CuPt-ordered GaP$_{0.5}$As$_{0.5}$ (space group R3m, #160), +1.5% (0001) biaxial strain by HSE06@PBE → calculated direct band gap 1.252 eV; vs experiment: GaP0.5As0.5 (alloy, F-43m): smallest direct gap 2.04 eV (polycrystal, 1e+17 carriers per cm³, 300 K, electroreflectance)
cubic HfMg$_4$SiO$_8$ (space group F-43m, #216) by AM05 → calculated direct band gap 4.411 eV
GaAl2PAs2 (space group P3m1), at 0.5 GPa by PBE+D3(BJ) → calculated direct band gap 1.445 eV
indium phosphide (InP) by HSE06@PBE → calculated direct band gap 1.334 eV; vs experiment: band gap 1.35 eV (sphalerite, at Γ)
trigonal ordered CdS$_{0.5}$Se$_{0.5}$ (space group P3m1, #156), pressurized to 0.5 GPa by PBE → calculated direct band gap 0.804 eV
trigonal Ta$_2$LiNaO$_4$ (space group P-3m1, #164), +1.6% (0001) biaxial strain by HSE06@PBE → calculated direct band gap 2.029 eV
MgAl2HfO6 (space group P4/mmm), at 6 GPa by HSE06@PBE → calculated direct band gap 4.714 eV
ordered W$_{0.5}$Mo$_{0.5}$Se$_2$, two-dimensional structure, biaxially strained in plane by +0.8% by HSE06@PBE → calculated direct band gap 1.925 eV
AgAuS (space group Cmcm), +0.75% biaxial strain in the (001) plane by PBE0@PBE → calculated direct band gap 1.908 eV
monoclinic ZnHgMg$_2$S$_4$ (space group Cm, #8) by PBEsol → calculated direct band gap 1.297 eV
PtAsF, two-dimensional structure, uniaxially strained in-plane by +1.5%, normal to a shortest lattice vector by HSE06 → calculated direct band gap 3.033 eV
wurtzite boron arsenide by HSE06 → calculated direct band gap 3.088 eV; vs experiment: BAs (zinc blende, F-43m): smallest direct gap 4.12 eV (300 K, spectroscopic ellipsometry)